Q: What does r2SCAN meta-GGA give for Ba1 Ni2 P2 [I4/mmm, no. 139] (3 GPa)?
A: The average DOS within approximately ±0.2 eV of the Fermi level is 0.672 states/eV per atom.

Experimentally, Mn1 Ru2 Sn1 (Fm-3m) has an ordered moment of 3.4 μB (for Mn, 15 K, neutron powder diffraction).
Q: What does DFT (PBEsol) give for Mn1 Ru2 Sn1 [Fm-3m, no. 225] (remark: not the ground state)?
A: The average DOS within approximately ±0.2 eV of the Fermi level is 0.748 states/eV per atom, the average vF is 2.753 10⁵ m/s, the spin polarization P close to the Fermi level is 90.36 % and the max. atomic spin moment ms is 3.119 Bohr magnetons.

Q: What does DFT (PBEsol) give for CaZnGa2 [R-3m]?
A: The average DOS within approximately ±0.2 eV of the Fermi level is 0.343 states/eV per atom, the average vF is 7.732 10⁵ m/s, the G_VRH is 31.95 GPa, the polycrystalline Young's modulus (Hill) is 79.69 GPa, the elastic stiffness coefficient c11 is 115.8 GPa and the elastic stiffness coefficient c12 is 34.04 GPa.

Task: estimate the r2SCAN meta-GGA result for C1 N1 Si2 Ti4 [P-3m1, no. 164].
Answer: average DOS within approximately ±0.2 eV of the Fermi level 0.374 states/eV per atom, G_VRH 128.4 GPa, polycrystalline Young's modulus (Hill) 311.9 GPa, elastic stiffness coefficient c11 315.8 GPa, elastic stiffness coefficient c12 90.78 GPa and elastic stiffness coefficient c13 118.7 GPa

Task: estimate the r2SCAN meta-GGA result for W3Ge4Si2 [C222].
Answer: average DOS within approximately ±0.2 eV of the Fermi level 0.160 states/eV per atom

Q: What does HISS give for Ag2CdVTe4 [I-42m] (remark: doubtful: it relaxed to a cell whose proportions differ from the given one's by over 8%)?
A: The average DOS within approximately ±0.2 eV of the Fermi level is 0.255 states/eV per atom, the spin polarization P close to the Fermi level is 75.58 % and the max. atomic spin moment ms is 2.092 Bohr magnetons.

Task: estimate the LAK result for Pt3 Ti5 [P-4m2, no. 115].
Answer: average DOS within approximately ±0.2 eV of the Fermi level 0.681 states/eV per atom

Task: estimate the rVV10 result for Ag4 Cu1 In3 [P-6m2, no. 187] (same cell size and shape as AuAg₄In₃) (remark: doubtful).
Answer: average DOS within approximately ±0.2 eV of the Fermi level 0.398 states/eV per atom

Task: estimate the DFT (PBEsol) result for Ba3 Mo1 Se6 [C2/m, no. 12].
Answer: average DOS within approximately ±0.2 eV of the Fermi level 0.394 states/eV per atom

Task: estimate the HSE12s result for C2 S2 Ti3 Zr1 [P3m1, no. 156].
Answer: average DOS within approximately ±0.2 eV of the Fermi level 0.206 states/eV per atom

Task: estimate the WC result for dimanganese nitride (Mn₂N) [P6₃/mmc, no. 194] (6 GPa).
Answer: average DOS within approximately ±0.2 eV of the Fermi level 0.830 states/eV per atom

Q: What does r2SCAN meta-GGA give for Ga1 La1 Y1 Zn1 [F-43m, no. 216]?
A: The average DOS within approximately ±0.2 eV of the Fermi level is 0.757 states/eV per atom, the average vF is 3.317 10⁵ m/s, the orientationally averaged unscreened plasma frequency is 3.484 eV and the (ρλ)_avg over directions is 18.44 10⁻¹⁶ Ω m².

Q: What does r2SCAN meta-GGA give for Ag1 Cd1 Zr4 [P4/mmm, no. 123]?
A: The average DOS within approximately ±0.2 eV of the Fermi level is 0.833 states/eV per atom, the orientationally averaged unscreened plasma frequency is 3.081 eV, the in-plane Drude plasma frequency is 3.281 eV, the c-axis Drude plasma frequency is 2.635 eV, the (ρλ)_avg over directions is 20.28 10⁻¹⁶ Ω m² and the ρλ figure of merit for basal-plane transport is 16.64 10⁻¹⁶ Ω m².

Q: What does HSE06 hybrid DFT give for LaRu2In2C [P4/mmm]?
A: The average DOS within approximately ±0.2 eV of the Fermi level is 0.449 states/eV per atom.

Task: estimate the DFT (PBEsol) result for InGaB2As3Sb [Cm].
Answer: average DOS within approximately ±0.2 eV of the Fermi level 0.083 states/eV per atom

Q: What does HSE06 hybrid DFT give for ordered Sn₀.₂₅Ge₀.₇₅ [R3m, no. 160]?
A: The average DOS within approximately ±0.2 eV of the Fermi level is 0.015 states/eV per atom.